compound & symmetry & system & method & remark & result & measured \\
\hline
orthorhombic AgSr₃ & Pnma & - & DFT-r2SCAN & - & E_form -0.1 eV atom⁻¹ & - \\
tetragonal ErPO₄ & I4₁/amd & wavelength: 150, thickness: 2000, diameter: 50, bias: 5, gap: HSE06, bands: semilocal, shift: -2 & HSE06, with a shift set by hand & with an input set by hand; 4f levels left out & theoretical energy gap of the photodiode's absorbing layer 6.09 eV & - \\
monoclinic Zn₂CdO₃ & Cc & - & DFT-r2SCAN & - & largest eigenvalue of κ_lat (r2SCAN, phonon BTE, T = 300 K) 11.02 W m⁻¹ K⁻¹ & - \\
dolomite-type MnSnB₂O₆ & - & - & DFT-r2SCAN & - & average volume per atom 10 Å^3/atom & volume = 10.15 Å³/atom (diffraction) \\
(101) tetragonal Y₂SiTe surface & I4₁/amd & - & r²SCAN+rVV10 & - & work function 3.9 eV & - \\
tetragonal Ga₄GeSb₂Se & I4̄2m & - & perturbation theory (r²SCAN) & - & ε∞ (AMSET input) 14.8 & - \\
FePd8 & I4/mmm & - & r²SCAN, from the optical spectrum & - & ωp,intra 5.87 eV & - \\
chalcopyrite AlAgSe₂ & - & temperature: 300, grain: 20 & DFT-PBEsol & - & largest principal value of the PBEsol BTE lattice thermal conductivity tensor at 300 K 0.90 W m⁻¹ K⁻¹; directionally averaged isotopically pure lattice thermal conductivity κ_lat at 300 K from the Boltzmann transport equation with the PBEsol functional 0.86 W m⁻¹ K⁻¹; τ_4ph⁻¹/τ_tot⁻¹ of heat-carrying modes (300 K, BTE, PBEsol) 34.6 %; PBEsol BTE phonon MFP at 50% thermal conductivity accumulation at 300 K 7.8 nm; a-axis lattice thermal conductivity at 300 K (BTE, PBEsol) 0.90 W m⁻¹ K⁻¹; κph,b (300 K, PBEsol BTE) 0.90 W m⁻¹ K⁻¹ & - \\
La4O4Se3 & Amm2 & (100) surface & DFT-r2SCAN & - & specific surface energy 0.8 J/m^2 & - \\
monoclinic Zr₂MnSe₄ & C2/m & - & DFT-r2SCAN & without scattering by electrons or spins; metallic, and in good metals electrons carry most of the heat; the lattice part leaves out scattering by electrons, so may be too high & κph,a (300 K, r2SCAN BTE) 2.32 W m⁻¹ K⁻¹; phonon thermal conductivity along b at 300 K from r²SCAN Boltzmann transport calculations 3.58 W m⁻¹ K⁻¹; r2SCAN BTE lattice thermal conductivity along c at 300 K 2.45 W m⁻¹ K⁻¹; isotropic average of the lattice thermal conductivity tensor at 300 K without isotopic disorder (phonon Boltzmann equation, r2SCAN meta-GGA) 2.79 W m⁻¹ K⁻¹; largest eigenvalue of κ_lat (r2SCAN, phonon BTE, T = 300 K) 3.58 W m⁻¹ K⁻¹ & - \\
orthorhombic Cr₂LaCaO₆ & Pmn2₁ & - & r²SCAN+U & - & bulk modulus B 191 GPa & - \\
Hf3CuO & Cmcm & - & Ziman's formula (on r²SCAN's electron-phonon coupling, with PBEsol's spin-orbit correction) & - & temperature coefficient of the phonon-limited resistivity at 300 K (r2SCAN, with any spin-orbit correction) 0.353 % per K & - \\